palladium monosilicide (Pm3̄m) by RPA@r2SCAN → formation energy from the elements -0.20 eV per atom [measured: PdSi (Pnma): formation enthalpy -57.7 kJ/mol (298 K)]
PbHg₄Te₅ (R3̄m), keeping the Cd₄PbTe₅ lattice by HISS → electronic density of states near the Fermi level (within about 0.2 eV) 0.328 states/eV per atom
indium phosphide (P6₃/mmc) by LDA → volume per atom 20.1 Å3/atom [measured: InP (F-43m): volume 25.41 Å³/atom (diffraction)]
VKN₂ (Fd3̄m) by mBEEF → volume per atom 17.3 Å3/atom